Calculated properties

DFT-PBE predicts that InGaAl2Se6 (indium gallium aluminum selenide) (space group R3, No. 146) has a formation energy per atom of -0.6 eV/atom.
PBE+D3(BJ) predicts that CdGeI6 (space group P312) has a formation energy per atom of -0.6 eV/atom.
DFT-PBEsol predicts that GaAlSb2 (space group R3m) (remark: doubtful: it includes the strain energy of another functional's geometry) has a formation energy per atom of -0.1 eV/atom.
DFT-PBE gives orthorhombic cupric sulfide a formation energy per atom of -0.2 eV/atom. In experiments on CuS (covellite, P63/mmc), the formation enthalpy is -53.1 kJ/mol (298.15 K).
AM05 predicts that Sc4InN5 (space group R-3m) (remark: doubtful: it includes the strain energy of another functional's geometry) has a formation energy per atom of -1.5 eV/atom.
DFT (LDA) gives BaBiClO2 (space group Cmcm, No. 63) a formation energy per atom of -2.3 eV/atom.
DFT (LDA) gives a free-standing 2D crystal of In2GaSe3 (indium gallium selenide) (space group P1, No. 1) (1 layer) (remark: doubtful: it includes the strain energy of another functional's geometry) a formation energy per atom of -0.5 eV/atom.
MACE-MPA-0 (machine-learned potential) gives Al5As3Sb2 (space group C2, No. 5) a formation energy per atom of -0.3 eV/atom.
MACE-MPA-0+D3(BJ) (machine-learned potential) predicts that InGaSe2 (indium gallium selenide) (space group Cm, No. 8) has a formation energy per atom of -0.5 eV/atom.
SevenNet-0 (machine-learned potential) gives MnFeGaAs (space group P21) a formation energy per atom of -0.1 eV/atom.
DFT-PBE gives SnSi (tin silicide) (space group Pmma, No. 51) a formation energy per atom of 0.2 eV/atom.
DFT-r2SCAN predicts that rock-salt tin(II) selenide (remark: doubtful: it includes the strain energy of another functional's geometry) has a formation energy per atom of -0.4 eV/atom. Experiment gives SnSe (Pnma) a formation enthalpy of -88.6 kJ/mol.
RPBE predicts that CaAl2C2 (calcium aluminum carbide) (space group P2/m, No. 10) (remark: doubtful: it includes the strain energy of another functional's geometry) has a formation energy per atom of 0.2 eV/atom.
PBE+D3(BJ) gives HfZrCl8 (hafnium zirconium chloride) (space group P2, No. 3) a formation energy per atom of -1.9 eV/atom.
PET-MAD-S 1.6+D3(BJ) (machine-learned potential) predicts that GeSiSn2 (space group R3m, No. 160) has a formation energy per atom of 0.1 eV/atom.
PW91 gives Ni2SiO4 (space group Fd-3m) (remark: doubtful: it includes the strain energy of another functional's geometry) a formation energy per atom of -1.5 eV/atom. Experiment gives it a formation enthalpy of -1390 kJ/mol (powder, 298.15 K).
PBEsol+D3(BJ) predicts that a sheet of Hf2S3Se (space group Cm) (1 layer) has a formation energy per atom of -1.5 eV/atom.
DFT-PBEsol predicts that ZrTiO4 (zirconium titanate) (space group I41/a, No. 88) (remark: doubtful: it includes the strain energy of another functional's geometry) has a formation energy per atom of -3.3 eV/atom. In the lab, ZrTiO4 (Pbcn) shows a formation enthalpy of -2024.1 kJ/mol, or -3.4964 eV/atom (298 K).
DFT (LDA) predicts that W2MoReS8 (tungsten molybdenum rhenium sulfide) (space group Pmm2, No. 25) (remark: doubtful: it includes the strain energy of another functional's geometry) has a formation energy per atom of -0.9 eV/atom.
DFT-PBEsol predicts that Zn2SnGeO6 (space group Ima2) (remark: doubtful: it includes the strain energy of another functional's geometry) has a formation energy per atom of -1.5 eV/atom.
PET-OMat-S (machine-learned potential) gives CoNi2Fe (space group P4/mmm) a formation energy per atom of -0.1 eV/atom.
DFT-PBEsol gives HfZrTi2O8 (hafnium zirconium titanium oxide) (space group Cm, No. 8) a formation energy per atom of -3.3 eV/atom.
DFT-PBEsol gives a free-standing 2D crystal of In6S2SeTe3 a formation energy per atom of -0.4 eV/atom.
DFT-PBEsol gives InGaAl4As6 (indium gallium aluminum arsenide) (space group C222, No. 21) a formation energy per atom of -0.4 eV/atom.
DFT (LDA) predicts that C10GeSi8Sn (space group Pm, No. 6) (remark: doubtful: it includes the strain energy of another functional's geometry) has a formation energy per atom of 0.0 eV/atom.
DFT-PBEsol gives InGaAlAs3 (indium gallium aluminum arsenide) (space group Imm2, No. 44) a formation energy per atom of -0.3 eV/atom.
DFT-r2SCAN predicts that CoCuGaAs (cobalt copper gallium arsenide) (space group Pmn21, No. 31) has a formation energy per atom of -0.1 eV/atom.
DFT (LDA) predicts that Nb2MoN3 (niobium molybdenum nitride) (space group Cmcm, No. 63) has a formation energy per atom of -1.2 eV/atom.
MACE-MPA-0 (machine-learned potential) predicts that Ag2CuSn (space group Pm) has a formation energy per atom of 0.0 eV/atom.
SevenNet-l3i5 (machine-learned potential) predicts that Mg2Zn3O5 (space group Imm2) has a formation energy per atom of -1.9 eV/atom.
DFT-PBE predicts that Ag3PdZn4 intermetallic (space group R-3m, No. 166) (remark: doubtful: it includes the strain energy of another functional's geometry) has a formation energy per atom of -0.1 eV/atom.
DFT-PBEsol predicts that a sheet of In3AlGa2S6 has a formation energy per atom of -0.6 eV/atom.